| crystal | space group | method | G-modulus [GPa] | elastic modulus [GPa] | Poisson's ratio ν | volumetric mass density [g/cm³] | bulk modulus −V(∂P/∂V) [GPa] | AU | expt. |
|---|---|---|---|---|---|---|---|---|---|
| Ca2Mg2Zn | No. 36 | r²SCAN | 14.0 | 36.3 | 0.30 | 2.40 | 28.9 | 2.7 | - |
| C18H28Br2 | No. 2 | r2SCAN+rVV10 | 5.8 | 15.0 | 0.30 | 1.60 | 11.5 | 3.3 | - |
| SrCuIn | C2/m | r²SCAN | 15.9 | 41.6 | 0.31 | 5.66 | 35.7 | 3.2 | - |
| Ba7In3O2 | Cmmm | r²SCAN | 17.5 | 44.6 | 0.27 | 5.52 | 32.9 | 0.12 | - |
| Ca3YRhO6 | No. 167 | r²SCAN | 57.7 | 150 | 0.30 | 4.85 | 124 | 1.0 | - |
| Zr2Co2Si | No. 65 | r²SCAN | 56.2 | 146 | 0.30 | 6.81 | 119 | 1.0 | - |
| lanthanum arsenate | No. 141 | r²SCAN | 37.0 | 100 | 0.36 | 5.13 | 114 | 5.1 | - |
| C16H10FNOS | No. 2 | r2SCAN+rVV10 | 4.4 | 11.8 | 0.33 | 1.45 | 10.4 | 1.5 | - |
| Cu2Zn7 | No. 162 | r²SCAN | 30.4 | 83.4 | 0.37 | 8.13 | 108 | 0.80 | - |
| cubic Laves phase MgZn2 | - | r²SCAN | 47.4 | 117 | 0.24 | 5.34 | 74.2 | 0.28 | MgZn2 (P63/mmc): shear modulus = 32.6 GPa (single crystal, Hill average of measured single-crystal elastic constants), Poisson's ratio = 0.27 (single crystal, from measured single-crystal elastic constants), bulk modulus = 60.2 GPa (single crystal, Hill average of measured single-crystal elastic constants); MgZn2 (η', distorted Ni2In (B8_2) type, P21/m): density = 4.34 g/cm³ (density from lattice constants, precipitate in Al-Zn-Mg alloy, electron diffraction); MgZn2 (hexagonal Laves, P63/mmc): Young's modulus = 68.65 GPa (polycrystal) |
| La2AgGa3Al4 | P-4m2 | r²SCAN | 45.1 | 114 | 0.26 | 5.68 | 78.4 | 0.08 | - |
| Sr4CaSi3 | No. 140 | r²SCAN | 26.0 | 62.8 | 0.21 | 3.14 | 35.9 | 0.29 | - |
| CrPd2Au | No. 123 | r²SCAN | 57.9 | 155 | 0.34 | 12.4 | 159 | 0.76 | - |
| α-aluminum fluoride | No. 167 | r²SCAN | 69.1 | 137 | -0.01 | 3.25 | 37.1 | 1.9 | density = 3.1 g/cm³ (trigonal), bulk modulus = 53.06 GPa (powder, 295 K, diamond-anvil X-ray diffraction) |
| SrIr3Si2 | No. 191 | r²SCAN | 105 | 266 | 0.27 | 11.9 | 188 | 0.13 | - |
| BaPdSn3 | No. 107 | r²SCAN | 27.4 | 71.5 | 0.31 | 7.29 | 61.5 | 0.06 | - |
| Pd4Pt4Al | I4/mmm | r²SCAN | 64.9 | 177 | 0.37 | 15.4 | 224 | 1.0 | - |
| CdGa4Sb4S | R3m | r2SCAN+rVV10 | 30.9 | 78.5 | 0.27 | 5.44 | 56.4 | 0.58 | - |
| BaSi6 | No. 229 | r²SCAN | 14.8 | 41.8 | 0.41 | 3.31 | 77.1 | 6.6 | - |
| BaSr3Ag4 | Pm | r²SCAN | 14.0 | 36.0 | 0.29 | 5.27 | 28.3 | 0.27 | - |
| AgPdF6 | Cc | r²SCAN | 16.2 | 43.1 | 0.33 | 5.19 | 42.6 | 1.3 | - |
| Ni3Zn2In | No. 123 | r²SCAN | 35.5 | 99.1 | 0.39 | 9.15 | 156 | 28 | - |
| NiCu2Zn | I-4m2 | r²SCAN | 63.9 | 170 | 0.33 | 9.05 | 166 | 1.7 | - |
| MgIn2Ga | No. 123 | r²SCAN | 12.5 | 34.6 | 0.38 | 6.04 | 48.7 | 0.11 | - |